Calculations on Si3As4Te3 (R3m) with hybrid DFT (HSE06) yield a computed least direct gap of 1.36 eV.
Calculations on RbCa₂InI₆ (P2₁/m, No. 11) with hybrid DFT (HSE06) yield a computed least direct gap of 4.20 eV.
Calculations on Ca3N2 (R-3c) with r²SCANh yield a computed least direct gap of 1.93 eV, a density of 2.73 g/cm³ and an energy above competing phases of 19 meV/atom. Experimentally, Ca3N2 (α, anti-bixbyite, Ia-3) has a band gap of 1.55 eV. Experimentally, Ca3N2 (γ) has a density of 2.63 g/cm³ (X-ray).
With hybrid DFT (HSE06), we obtain for Cs4Sn3I2Br10 (C2/m) a computed least direct gap of 0.63 eV.
With HSE06+D3, we obtain for AlOF (P2₁/c, No. 14) a computed least direct gap of 7.29 eV.
Calculations on Tl₂AlF₅ (P4/mmm, No. 123) with hybrid DFT (HSE06) yield a computed least direct gap of 5.06 eV.
Calculations on RbHgBr₃ (P4/mmm, No. 123) with hybrid DFT (HSE06) yield a computed least direct gap of 2.77 eV.
Calculations on TlScSe₂ (R3̄m, No. 166) with hybrid DFT (HSE06) yield a computed least direct gap of 1.95 eV.
With r²SCANh, we obtain for NaBaVO₄ (P3, No. 143) a computed least direct gap of 5.38 eV and a density of 4.32 g/cm³.
With DFT (r2SCAN), we obtain for CoO(OH) (Pmn2₁, No. 31) a computed least direct gap of 1.55 eV.
With hybrid DFT (HSE06), we obtain for LiAcTiO₄ (I4̄, No. 82) a computed least direct gap of 6.17 eV, a density of 5.78 g/cm³ and an energy above competing phases of 66 meV/atom.
Calculations on CuInP₂Se₆ (P3̄1c, No. 163) with hybrid DFT (HSE06) yield a computed least direct gap of 1.33 eV.
Calculations on CsBa₂I₅ (Cmcm, No. 63) (no spin) with DFT (PBE) yield a computed least direct gap of 4.01 eV.
With hybrid DFT (HSE06), we obtain for SbI₃Cl₈ (P1̄, No. 2) a computed least direct gap of 2.21 eV.
With r²SCAN+U+rVV10, we obtain for MnBr₂ (P3̄1m, No. 162) a computed least direct gap of 3.70 eV. In the lab, MnBr2 (P-3m1) shows a band gap of 4.4 eV (film, 1 layer, 1.7 K, scanning tunnelling spectroscopy).
Calculations on LiAlS₂ (R3̄m, No. 166) with hybrid DFT (HSE06) yield a computed least direct gap of 4.08 eV.